{"compound": "Pd2Si", "space_group": "Fm-3m", "method": "DFT-r2SCAN", "volume [Å³ per atom]": 15.4, "experiment": "Pd2Si (P-62m): volume 13.94 Å³/atom (diffraction)"}
{"compound": "lanthanum iron sulfide (LaFeS3)", "space_group": "Pm-3m", "method": "DFT-PBE", "magnetic moment [μB per atom]": 0.53}